Simulation summary

Task: estimate the DFT-PBE result for ordered VCoSn0.25Si0.75 (P-43m).
Answer: unit-cell edge length a 5.518 angstrom, volumetric mass density 6.349 g/cm3 and average nearest-neighbor distance 2.362 angstrom

Q: What does DFT-r2SCAN give for ordered In0.75Al0.25P0.5As0.5 (C2)?
A: The unit-cell edge length a is 13.13 angstrom, the unit cell dimension b is 5.894 angstrom, the c-axis lattice parameter is 5.893 angstrom, the volumetric mass density is 4.742 g/cm3, the average nearest-neighbor distance is 2.469 angstrom and the β angle of the conventional unit cell is 116.4 °.

Q: What does DFT-PBE give for ordered In0.4Al0.6P0.4As0.6 (R3m)?
A: The unit-cell edge length a is 4.112 angstrom, the c-axis lattice parameter is 50.49 angstrom, the volumetric mass density is 4.024 g/cm3 and the average nearest-neighbor distance is 2.475 angstrom.

Task: estimate the DFT-r2SCAN result for O5Ta2 (Pmm2).
Answer: unit-cell edge length a 3.839 angstrom, unit cell dimension b 7.334 angstrom, c-axis lattice parameter 6.198 angstrom, volumetric mass density 8.410 g/cm3, average nearest-neighbor distance 1.937 angstrom and minimum first-shell distance around O 1.920 angstrom
In the lab, O5Ta2 (orthorhombic) shows a density of 8.02 g/cm³ (theoretical density).

Task: estimate the rVV10 result for MoReTe4 (P-6m2).
Answer: unit-cell edge length a 3.663 angstrom, c-axis lattice parameter 13.86 angstrom, volumetric mass density 8.171 g/cm3 and average nearest-neighbor distance 2.753 angstrom

Q: What does DFT-PBE give for O3SnZn (R3c)?
A: The unit-cell edge length a is 5.350 angstrom, the c-axis lattice parameter is 14.22 angstrom, the volumetric mass density is 6.558 g/cm3, the average nearest-neighbor distance is 2.034 angstrom, the minimum first-shell distance around Sn is 2.074 angstrom and the longest center-to-vertex distance in the Sn coordination polyhedron is 2.135 angstrom.
Experimentally, it has a = 5.262, c = 14.003 Å (powder).

Q: What does DFT-PBE give for Ta3Co8Al (C2/m)?
A: The unit-cell edge length a is 8.810 angstrom, the unit cell dimension b is 5.344 angstrom, the c-axis lattice parameter is 6.790 angstrom, the volumetric mass density is 11.70 g/cm3, the average nearest-neighbor distance is 2.481 angstrom and the β angle of the conventional unit cell is 112.4 °.

Q: What does DFT-PBEsol give for ordered Si0.5Ge0.5 (P3m1) (ε_biax = +3% in the (11-20) plane)?
A: The unit-cell edge length a is 4.010 angstrom, the c-axis lattice parameter is 19.79 angstrom, the volumetric mass density is 3.723 g/cm3, the average nearest-neighbor distance is 2.420 angstrom, the minimum first-shell distance around Si is 2.394 angstrom and the longest center-to-vertex distance in the Si coordination polyhedron is 2.464 angstrom.

Q: What does DFT-PBEsol give for AgCuGa2Se4 (I-4) (ε_biax = -1% in the (001) plane)?
A: The unit-cell edge length a is 5.682 angstrom, the c-axis lattice parameter is 11.35 angstrom, the volumetric mass density is 5.679 g/cm3, the average nearest-neighbor distance is 2.428 angstrom, the minimum first-shell distance around Ga is 2.436 angstrom and the longest center-to-vertex distance in the Ga coordination polyhedron is 2.446 angstrom.

Task: estimate the DFT-PBE result for WTa3O8 (Cmmm) (+3% biaxial strain in the (001) plane).
Answer: unit-cell edge length a 7.261 angstrom, unit cell dimension b 7.297 angstrom, c-axis lattice parameter 5.576 angstrom, volumetric mass density 9.609 g/cm3, average nearest-neighbor distance 2.066 angstrom and minimum first-shell distance around Ta 2.075 angstrom

Task: estimate the DFT-r2SCAN result for AlLiO6Ti2 (Pmm2).
Answer: unit-cell edge length a 3.301 angstrom, unit cell dimension b 8.499 angstrom, volumetric mass density 2.921 g/cm3 and average nearest-neighbor distance 1.795 angstrom

Q: What does rev-vdW-DF2 give for AlBNAs (P3m1)?
A: The unit-cell edge length a is 2.646 angstrom, the c-axis lattice parameter is 9.218 angstrom, the volumetric mass density is 3.766 g/cm3 and the average nearest-neighbor distance is 2.087 angstrom.

Q: What does DFT-r2SCAN give for Th2SbN2 (I4/mmm) (-1% biaxial strain in the (001) plane)?
A: The unit-cell edge length a is 4.011 angstrom, the c-axis lattice parameter is 14.01 angstrom, the volumetric mass density is 9.048 g/cm3, the average nearest-neighbor distance is 2.593 angstrom, the minimum first-shell distance around Sb is 3.668 angstrom and the longest center-to-vertex distance in the Sb coordination polyhedron is 4.035 angstrom.
Experiment gives unstrained Th2SbN2 (I4/mmm) a = 4.049, c = 13.57 Å (X-ray diffraction). Experiment gives unstrained Th2SbN2 (U2N2Sb type, I4/mmm) a density of 9.17 g/cm³ (X-ray density).

Q: What does DFT-PBEsol give for Ge2N2O (Cmc21) (-0.8% biaxial strain in the (001) plane)?
A: The unit-cell edge length a is 9.265 angstrom, the unit cell dimension b is 5.738 angstrom, the c-axis lattice parameter is 5.134 angstrom, the volumetric mass density is 4.607 g/cm3 and the strain perpendicular to the (001) plane is 0.144 %.
In experiments on Ge2N2O (Cmc21), a = 9.312, b = 5.755, c = 5.105 Å (time-of-flight neutron diffraction, on the paper's own axes).

Task: estimate the DFT-PBE result for alpha-CW (ε_biax = -2% in the (0001) plane).
Answer: unit-cell edge length a 2.866 angstrom, c-axis lattice parameter 2.872 angstrom, volumetric mass density 15.92 g/cm3, average nearest-neighbor distance 2.191 angstrom, minimum first-shell distance around W 2.191 angstrom and longest center-to-vertex distance in the W coordination polyhedron 2.191 angstrom
Measurements on unstrained CW (simple hexagonal, P-6m2) find a density of 15.7 g/cm³. Measurements on unstrained CW (δ-CW, hexagonal, P-6m2) find a = 2.906, c = 2.839 Å (298 K).

Q: What does DFT-PBEsol give for NbScSn4 (I422) (ε_biax = -0.75% in the (110) plane)?
A: The unit-cell edge length a is 7.004 angstrom, the c-axis lattice parameter is 5.549 angstrom, the volumetric mass density is 7.475 g/cm3, the average nearest-neighbor distance is 2.903 angstrom, the minimum first-shell distance around Sn is 2.959 angstrom and the longest center-to-vertex distance in the Sn coordination polyhedron is 3.735 angstrom.

Task: estimate the DFT-PBE result for NbO4Sc (P-4m2).
Answer: unit-cell edge length a 3.516 angstrom, c-axis lattice parameter 5.266 angstrom, volumetric mass density 5.149 g/cm3, average nearest-neighbor distance 2.015 angstrom, minimum first-shell distance around Sc 2.056 angstrom and longest center-to-vertex distance in the Sc coordination polyhedron 2.056 angstrom

Task: estimate the DFT-PBEsol result for In3O6Sc (R3) (ε_biax = -1.5% in the (0001) plane).
Answer: unit-cell edge length a 5.382 angstrom, c-axis lattice parameter 14.74 angstrom, volumetric mass density 6.540 g/cm3, average nearest-neighbor distance 2.090 angstrom, minimum first-shell distance around In 2.113 angstrom and longest center-to-vertex distance in the In coordination polyhedron 2.262 angstrom

Task: estimate the DFT-PBEsol result for Co4NbTi (F-43m).
Answer: unit-cell edge length a 6.590 angstrom, volumetric mass density 8.740 g/cm3, average nearest-neighbor distance 2.455 angstrom, minimum first-shell distance around Co 2.317 angstrom and longest center-to-vertex distance in the Co coordination polyhedron 2.342 angstrom

Q: What does DFT-PBEsol give for ordered GaTe0.5S0.5 (P4/mmm)?
A: The unit-cell edge length a is 3.919 angstrom, the c-axis lattice parameter is 5.531 angstrom, the volumetric mass density is 5.847 g/cm3, the average nearest-neighbor distance is 2.765 angstrom, the minimum first-shell distance around Ga is 2.765 angstrom and the longest center-to-vertex distance in the Ga coordination polyhedron is 2.771 angstrom.

Task: estimate the DFT-PBE result for C6Hf2Ta3W (C2) (uniaxially strained by +1% along [100]).
Answer: unit-cell edge length a 5.580 angstrom, unit cell dimension b 9.558 angstrom, c-axis lattice parameter 5.508 angstrom, volumetric mass density 13.87 g/cm3, average nearest-neighbor distance 2.235 angstrom and minimum first-shell distance around C 2.219 angstrom

Q: What does DFT-PBE give for CoNi3Si8 (P4/mmm) (ε_biax = -1% in the (001) plane)?
A: The unit-cell edge length a is 3.796 angstrom, the c-axis lattice parameter is 10.92 angstrom, the volumetric mass density is 4.850 g/cm3, the average nearest-neighbor distance is 2.323 angstrom, the minimum first-shell distance around Co is 2.317 angstrom and the longest center-to-vertex distance in the Co coordination polyhedron is 2.317 angstrom.

Task: estimate the DFT-PBEsol result for FeMnNi6 (Cmmm) (ε_biax = +3% in the (001) plane).
Answer: unit-cell edge length a 7.209 angstrom, unit cell dimension b 14.42 angstrom, c-axis lattice parameter 3.381 angstrom, volumetric mass density 8.748 g/cm3, average nearest-neighbor distance 2.457 angstrom and minimum first-shell distance around Mn 2.468 angstrom

Task: estimate the DFT-r2SCAN result for In5PAs4 (R3m).
Answer: unit-cell edge length a 4.291 angstrom, c-axis lattice parameter 52.55 angstrom, volumetric mass density 5.378 g/cm3 and average nearest-neighbor distance 2.617 angstrom

Task: estimate the DFT-PBE result for ordered Ga0.2Al0.8P0.2As0.8 (R3m) (ε_biax = +2% in the (0001) plane).
Answer: unit-cell edge length a 4.102 angstrom, c-axis lattice parameter 48.78 angstrom, volumetric mass density 3.562 g/cm3, average nearest-neighbor distance 2.464 angstrom, minimum first-shell distance around As 2.479 angstrom and longest center-to-vertex distance in the As coordination polyhedron 2.506 angstrom

Q: What does DFT-r2SCAN give for Al3As2Sb (I-4m2) (-0.75% uniaxial strain along [001])?
A: The unit-cell edge length a is 4.146 angstrom, the c-axis lattice parameter is 17.38 angstrom, the volumetric mass density is 3.921 g/cm3, the average nearest-neighbor distance is 2.507 angstrom, the minimum first-shell distance around Sb is 2.621 angstrom and the longest center-to-vertex distance in the Sb coordination polyhedron is 2.621 angstrom.

Task: estimate the DFT-PBE result for B3FeNi3 (Cc).
Answer: unit-cell edge length a 6.373 angstrom, unit cell dimension b 4.915 angstrom, c-axis lattice parameter 7.793 angstrom, volumetric mass density 7.348 g/cm3, average nearest-neighbor distance 1.984 angstrom and β angle of the conventional unit cell 101.8 °

Task: estimate the PBE+U result for Fe2IrO10Sr5 (I4/mmm).
Answer: unit-cell edge length a 5.383 angstrom and c-axis lattice parameter 18.20 angstrom

Task: estimate the DFT-PBEsol result for matlockite-type BrFSr.
Answer: unit-cell edge length a 4.185 angstrom, c-axis lattice parameter 7.288 angstrom, volumetric mass density 4.854 g/cm3 and average nearest-neighbor distance 2.730 angstrom
Experiment gives it a = 4.218, c = 7.337 Å.

Task: estimate the DFT-PBEsol result for N2TaTi (P-6) (ε_biax = -0.75% in the (0001) plane).
Answer: unit-cell edge length a 5.074 angstrom, c-axis lattice parameter 5.692 angstrom, volumetric mass density 10.08 g/cm3, average nearest-neighbor distance 2.046 angstrom, minimum first-shell distance around Ti 2.097 angstrom and longest center-to-vertex distance in the Ti coordination polyhedron 2.112 angstrom

Task: estimate the DFT-PBEsol result for ordered Ba0.5Sr0.5ZrO3 (Amm2) (ε_biax = -1% in the (001) plane).
Answer: unit-cell edge length a 8.234 angstrom, unit cell dimension b 5.825 angstrom, c-axis lattice parameter 5.945 angstrom, volumetric mass density 5.864 g/cm3, average nearest-neighbor distance 2.199 angstrom and minimum first-shell distance around O 2.039 angstrom

Q: What does DFT-r2SCAN give for NbO8Ti3 (C2/m)?
A: The unit-cell edge length a is 9.327 angstrom, the unit cell dimension b is 5.972 angstrom, the c-axis lattice parameter is 4.664 angstrom, the volumetric mass density is 4.660 g/cm3, the average nearest-neighbor distance is 1.975 angstrom and the β angle of the conventional unit cell is 90.42 °.